First-principles data

DFT-PBEsol predicts that O6Pb2TiZr [P4mm, #99] (+2.4% isotropic strain within the (001) plane) has a theoretical minimum direct band gap of 1.873 eV.
DFT-r2SCAN predicts that FeMnNi6 [Cmmm, #65] has a formation energy per atom of -0.2 eV/atom.
DFT (LDA) gives GeSi2Sn [P3m1, #156] (ε_[11-20] = +0.75%, uniaxial) a strain energy of 0.506 meV/atom and an axial stress under uniaxial loading (tensile positive) of 0.916 GPa.
DFT-PBEsol predicts that AlInNSb [R3m, #160] has an average DOS within approximately ±0.2 eV of the Fermi level of 0.252 states/eV per atom, a mean carrier speed at the Fermi energy of 4.604 10⁵ m/s, an orientationally averaged unscreened plasma frequency of 3.139 eV, a Drude ħω_p (ab-plane component) of 3.503 eV, an intraband plasma energy for polarisation parallel to the c axis of 2.239 eV and an orientationally averaged ρλ figure of merit of 32.59 10⁻¹⁶ Ω m².
MACE-MPA-0 (machine-learned potential) gives Cd5HgS3Te3 [P3m1, #156] (+2% equibiaxial strain in (11-20), other strain components zero) a strain energy of 6.605 meV/atom and a mean biaxial stress (tension positive) of 1.599 GPa.
DFT-PBE predicts that TiMoCoAl [Pmmm] (+3% biaxial strain in the (010) plane, other dimensions held) has an average nearest-neighbor distance of 2.629 Å, a minimum first-shell coordination distance d_min of Co of 2.629 Å and a maximum distance from Co to its first-shell neighbors of 3.301 Å.
DFT-PBEsol predicts that Ga3InO6 [R3, #146] (ε_[0001] = -2.25%, uniaxial) has an electron effective mass of 0.20 m_e.
optB88-vdW predicts that Ge2NiPt [P21/m, #11] (+0.75% isotropic strain within the (001) plane) has a mean atomic volume of 16 Å³ per atom.
PET-MAD-S 1.6 (machine-learned potential) predicts that VTi3Si4 [Pm] has a mean atomic volume of 14 Å³ per atom.
Measurements on unstrained FeCr2O4 (Fddd) find a band gap of 2.5 eV (single crystal, 10 K, optical conductivity onset from reflectivity). DFT-PBEsol predicts that FeCr2O4 [Fd-3m] (+2% uniaxial strain along [110], other dimensions held) has a theoretical band-gap energy of 0.0 eV.
DFT-PBEsol predicts that CoFe2Ir3Pt2 [Pmm2, #25] (-3% isotropic strain within the (010) plane) (remark: doubtful) has a strain energy of 34.34 meV/atom.
Experimentally, Ba2Cu3LuO6 (P4/mmm) has a volume of 14.55 Å³/atom (diffraction). DFT-PBEsol predicts that Ba2Cu3LuO6 [P4/mmm, #123] has a mean atomic volume of 14 Å³ per atom.
WC predicts that CuLiO [I4/mmm, #139] (under +3.38% shear between [110] and [001]) has a hole effective mass (harmonic mean over directions) of 3.136 m_e.
DFT-PBEsol predicts that Ag3Mn [Pmm2, #25] has a magnetic moment per atom of 1.0 μ_B/atom.
PBE+U gives Al2CaMn2O7 [C2/c, #15] a mean atomic volume of 14 Å³ per atom.
DFT-PBEsol predicts that a freestanding sheet of GaInSSe (remark: doubtful) has an E_vac − E_CBM of 4.5 eV.
TPSS predicts that Fe4SrZr [F-43m, #216] (spin-restricted) has an average DOS within approximately ±0.2 eV of the Fermi level of 2.079 states/eV per atom.
r2SCAN+D4 predicts that Cd2MgS3 [P3m1, #156] has a theoretical band-gap energy of 2.1 eV.
DFT-PBE gives Sr2TiCrO6 [P4/mmm] (-0.75% biaxial strain in the (001) plane) a (001) out-of-plane strain of 0.557 %.
Experimentally, CdS (P63mc) has a hole mass of 0.8 m_e (300 K). DFT-PBE gives CdS [Cmc21] a hole effective mass (harmonic mean over directions) of 0.335 m_e.
r2SCAN+D3(BJ) predicts that CdCl2 [R-3m, #166] (-0.75% isotropic strain within the (0001) plane) has a softest optical mode frequency at q = 0 (negative if unstable) of 137.0 cm-1.
DFT-PBEsol gives As3PTa2 [Cm, #8] (ε_[001] = -2%, uniaxial) a mean atomic volume of 17 Å³ per atom.
DFT-PBEsol gives Nb3Ni4Si4W [Pm, #6] (-2.4% equibiaxial strain in (001), other strain components zero) an average nearest-neighbor distance of 2.348 Å, a minimum first-shell coordination distance d_min of Nb of 2.567 Å and a maximum distance from Nb to its first-shell neighbors of 3.387 Å.
DFT (LDA) predicts that CoNiRuSi6 [P3m1, #156] (+1.5% isotropic strain within the (0001) plane) has a mean atomic volume of 13 Å³ per atom.
MACE-MPA-0+D3(BJ) (machine-learned potential) predicts that LaO3Sc [P3m1, #156] (remark: doubtful: the cell is unstable against strain in DFT) has a c11 of 157.1 GPa, a c12 of 149.6 GPa, a c13 of 78.46 GPa, a c33 of 146.2 GPa and a c44 of 55.55 GPa.
DFT-PBE gives AuCu4Pd3 [Pmm2, #25] (uniaxially strained by -3% along [001], zero transverse strain) (remark: doubtful: the k-mesh, or the interpolation on it, may be too coarse) an average DOS within approximately ±0.2 eV of the Fermi level of 0.413 states/eV per atom.
DFT-PBE predicts that a freestanding sheet of InSSbTe2 (remark: doubtful) has an E_vac − E_CBM of 5.3 eV.
Experimentally, unstrained O3Y2 (Ia-3) has a density of 5050 kg/m³ (298 K, theoretical or single-crystal density). DFT-PBEsol predicts that bixbyite O3Y2 (-3% isotropic strain within the (001) plane) has a volumetric mass density of 5.280 g/cm^3, an average nearest-neighbor distance of 2.213 Å, a minimum first-shell coordination distance d_min of Y of 2.204 Å, a maximum distance from Y to its first-shell neighbors of 2.315 Å and a (001) out-of-plane strain of 2.998 %.
SevenNet-l3i5+D3(BJ) (machine-learned potential) gives F5Li2OTa [P31, #144] a c44 of 40.56 GPa, a Poisson's ratio (Hill) of 0.233, a polycrystalline longitudinal sound velocity of 4.512 km s⁻¹, a v_t (polycrystal) of 2.663 km s⁻¹ and a θ_D^el of 395.1 K.
SCAN gives CNZr2 [Pnma, #62] an average DOS within approximately ±0.4 eV of the Fermi level of 0.304 states/eV per atom.
Measurements on N4Si3 (c (cubic), Fd-3m) find a band gap of 4.8 eV. DFT-PBE predicts that willemite-II N4Si3 [I-43d, #220] has a theoretical minimum direct band gap of 4.213 eV.
DFT-PBEsol predicts that O6RuSr2Zr [I4/m, #87] has a mean atomic volume of 13 Å³ per atom.